First-principles data

1. TiIr2Al (space group Fm-3m): PET-OMat-S (machine-learned potential) atomic volume 14.5 Å3/atom
2. TaP (space group Cmcm), -2% biaxial strain in the (001) plane: r²SCAN atomic volume 14.9 Å3/atom
3. CsNaBr2 (space group P4/nmm), biaxially strained by -0.75% in the (001) plane: HSE atomic volume 39.0 Å3/atom
4. In4AlP2Sb3 (space group Imm2): r²SCAN atomic volume 29.9 Å3/atom
5. NbNiAs (space group P-62m): GGA-PBEsol atomic volume 13.9 Å3/atom
6. silicon tetrabromide (SiBr4) (space group I-43m): r²SCAN+D4 atomic volume 39.0 Å3/atom [lab value: SiBr4 (P21/c): volume = 33.91 Å³/atom (147 K, diffraction)]
7. NbW5Mo (space group Fmm2), biaxially strained by -1% in the (010) plane: PET-OMat-S (machine-learned potential) atomic volume 16.2 Å3/atom
8. VSnS2Se2 (space group P-3m1): rev-vdW-DF2 atomic volume 21.7 Å3/atom
9. TiSn3O8 (space group Immm), +2% biaxial strain in the (001) plane: rigid-ion Morse (force field) atomic volume 12.0 Å3/atom
10. La2FeIr4Ga3 (space group P-4m2): r²SCAN (remark: not the ground state) atomic volume 18.7 Å3/atom
11. Sc4N2Te3 (space group Pnma), uniaxial strain ∥ [100]: +3%: r²SCAN atomic volume 23.0 Å3/atom
12. LaFeSi (space group P4/nmm), -1.5% biaxial strain in the (100) plane: GGA-PBEsol atomic volume 18.8 Å3/atom
13. PZT 50/50 (Pb2ZrTiO6) (space group P4/mmm): DFT-LDA atomic volume 12.8 Å3/atom
14. C26H16O2 (space group P2_1/c), at 1.5 GPa: r²SCAN+D4 atomic volume 8.7 Å3/atom [lab value: C26H16O2 (P21/c) at ambient pressure: volume = 10.26 Å³/atom (296 K, diffraction)]
15. Ag9Cu (space group C2/m), at 8 GPa: r²SCAN atomic volume 15.7 Å3/atom
16. Pd3TeSSe4 (space group P3m1): rev-vdW-DF2 atomic volume 20.2 Å3/atom
17. AgSc4AlSe8 (space group P-42m), uniaxial strain ∥ [100]: -2.4%: SevenNet-l3i5 (machine-learned potential) atomic volume 30.4 Å3/atom
18. Mn3Se4 (space group Fd-3m): GGA-PBEsol atomic volume 19.8 Å3/atom
19. La2InO2 (space group I4/mmm), biaxially strained by +0.8% in the (001) plane: PET-OMAD-S (machine-learned potential) atomic volume 23.4 Å3/atom
20. In5AlN4Sb2 (space group P3m1): MS1 atomic volume 19.0 Å3/atom
21. Mo16AgAu (space group C2/m), uniaxial strain ∥ [100]: -1.6%: r²SCAN atomic volume 15.8 Å3/atom
22. Hg2Zn2S3Te (space group R3m), biaxially strained by -0.5% in the (11-20) plane: Stillinger-Weber (force field) atomic volume 23.9 Å3/atom
23. Co4Ga3Al (space group R-3m), at 3 GPa: GGA-PBEsol atomic volume 11.2 Å3/atom
24. MgIn4Sb4S (space group R3m): PET-OMat-S (machine-learned potential) atomic volume 34.1 Å3/atom
25. AsTe (space group Fm-3m), uniaxial strain ∥ [001]: -0.5%: MACE-MPA-0 (machine-learned potential) atomic volume 25.7 Å3/atom
26. PbSi6CGe6 (space group Cm), -1% biaxial strain in the (001) plane: PET-OMAD-S (machine-learned potential) atomic volume 19.9 Å3/atom
27. K2ScTlBr6 (space group R3): PET-MAD-S 1.6+D3(BJ) (machine-learned potential) atomic volume 35.2 Å3/atom
28. Fe3CuPtNi7 (space group Pmmm): HSE atomic volume 11.8 Å3/atom
29. HgSnSe (space group R3m): GGA-PBEsol atomic volume 33.7 Å3/atom
30. TaCo8 (space group I4/mmm), non-spin-polarized: GGA-PBEsol atomic volume 10.7 Å3/atom
31. CHF3 (space group P6_3), at 8 GPa: r²SCAN+rVV10 atomic volume 8.3 Å3/atom
32. ZrPtGe2 (space group P4/nmm), at 2 GPa: MACE-MPA-0 (machine-learned potential) atomic volume 17.4 Å3/atom